BaZnO2 [Cmcm] | DFT-r2SCAN | lattice constant a: 3.479 Å | lattice constant b: 11.99 Å | lattice constant c: 5.953 Å | density: 6.277 g/cm³ | mean distance to the nearest neighbour: 2.175 Å | shortest distance from Ba to its first shell of neighbours: 2.748 Å
InAl7N5AsP2 [Pm], +1% uniaxial strain along [010] | DFT-r2SCAN | lattice constant a: 5.980 Å | lattice constant b: 3.486 Å | lattice constant c: 11.18 Å | density: 3.640 g/cm³ | mean distance to the nearest neighbour: 2.018 Å | shortest distance from P to its first shell of neighbours: 2.233 Å
ordered In₀.₆Al₀.₄As₀.₂Sb₀.₈ [R3m, No. 160], -1% biaxial strain in the (10-10) plane | DFT-PBEsol | lattice constant a: 4.465 Å | lattice constant c: 53.83 Å | density: 5.195 g/cm³ | mean distance to the nearest neighbour: 2.661 Å | shortest distance from Al to its first shell of neighbours: 2.445 Å | longest distance from Al to its first shell of neighbours: 2.702 Å
NiO [P4₂/mmc, No. 131] | DFT-r2SCAN | lattice constant a: 2.791 Å | lattice constant c: 4.976 Å | density: 6.401 g/cm³ | mean distance to the nearest neighbour: 1.869 Å | mean distance from Ni to its 4 nearest neighbours: 1.869 Å; vs observed: NiO (bunsenite, Fm-3m): density = 6.67 g/cm³
MnVTa [Imma, No. 74] | DFT-r2SCAN | lattice constant a: 4.955 Å | lattice constant b: 4.993 Å | lattice constant c: 6.731 Å | density: 11.44 g/cm³ | mean distance to the nearest neighbour: 2.548 Å
B4PAsSb2 [Pmm2], at 6 GPa | DFT-HSE06 | lattice constant a: 3.437 Å | lattice constant b: 3.440 Å | lattice constant c: 9.785 Å | density: 5.637 g/cm³ | mean distance to the nearest neighbour: 2.085 Å | shortest distance from P to its first shell of neighbours: 2.008 Å
Ba₄PBiO [I4mm, No. 107] | DFT-r2SCAN | lattice constant a: 5.178 Å | lattice constant c: 18.38 Å | density: 5.427 g/cm³ | mean distance to the nearest neighbour: 2.904 Å
CrRbF₆ [R3̄, No. 148] | DFT-r2SCAN (remark: doubtful) | lattice constant a: 7.460 Å
CuInW2O8 [C2/c] | DFT-HSE06 | lattice constant a: 9.699 Å | lattice constant b: 11.80 Å | lattice constant c: 4.966 Å | density: 7.880 g/cm³ | mean distance to the nearest neighbour: 1.875 Å | β of the conventional cell: 91.12 °; vs observed: a = 9.658, b = 11.65, c = 4.986 Å (X-ray diffraction, on the paper's own axes)
SnCo₂Sc [Fm3̄m, No. 225], at 5 GPa | DFT-r2SCAN | lattice constant a: 6.111 Å | density: 8.194 g/cm³ | mean distance to the nearest neighbour: 2.646 Å | shortest distance from Sc to its first shell of neighbours: 2.646 Å | longest distance from Sc to its first shell of neighbours: 2.646 Å | change in volume: -3.241 %; vs observed: SnCo2Sc (Fm-3m) at ambient pressure: a = 6.19 Å (298 K)
SnMg₄Se₂Te₃ [R3m, No. 160], +2% biaxial strain in the (0001) plane | DFT-r2SCAN | lattice constant a: 4.211 Å | lattice constant c: 50.57 Å | density: 4.854 g/cm³ | mean distance to the nearest neighbour: 2.931 Å | shortest distance from Te to its first shell of neighbours: 2.958 Å | longest distance from Te to its first shell of neighbours: 3.151 Å
HgLaMg₂P₃ [P6₃/mmc, No. 194] | DFT-PBEsol | lattice constant a: 4.247 Å | lattice constant c: 21.07 Å | density: 4.854 g/cm³ | mean distance to the nearest neighbour: 2.613 Å | shortest distance from La to its first shell of neighbours: 2.976 Å | longest distance from La to its first shell of neighbours: 2.976 Å
RhMoZrHf [P4mm, No. 99] | DFT-r2SCAN | lattice constant a: 3.291 Å | lattice constant c: 6.589 Å | density: 10.90 g/cm³ | mean distance to the nearest neighbour: 2.844 Å
HfZr4 [Immm], +2% biaxial strain in the (010) plane | DFT-r2SCAN | lattice constant a: 3.196 Å | lattice constant b: 5.013 Å | lattice constant c: 14.69 Å | density: 7.665 g/cm³ | mean distance to the nearest neighbour: 2.983 Å | shortest distance from Zr to its first shell of neighbours: 2.922 Å
GaS [R-3m] | r2SCAN+D3(BJ) | lattice constant a: 3.586 Å | lattice constant c: 23.18 Å | density: 3.929 g/cm³ | mean distance to the nearest neighbour: 2.329 Å | shortest distance from S to its first shell of neighbours: 2.329 Å | longest distance from S to its first shell of neighbours: 2.329 Å; vs observed: a = 3.605, c = 23.45 Å (3-layer polytype, powder X-ray diffraction); GaS (hexagonal (lamellar), P63/mmc): density = 3.86 g/cm³
delta′-Ti₂N, +2% biaxial strain in the (001) plane | DFT-r2SCAN | lattice constant a: 4.211 Å | lattice constant c: 8.746 Å | density: 4.699 g/cm³ | mean distance to the nearest neighbour: 2.031 Å | shortest distance from N to its first shell of neighbours: 2.031 Å | longest distance from N to its first shell of neighbours: 2.111 Å; vs observed: unstrained Ti2N (P42/mnm): density = 4.913 g/cm³ (X-ray density); unstrained Ti2N (tetragonal ordered, I41/amd): a = 4.226, c = 8.452 Å (annealed at 800 K)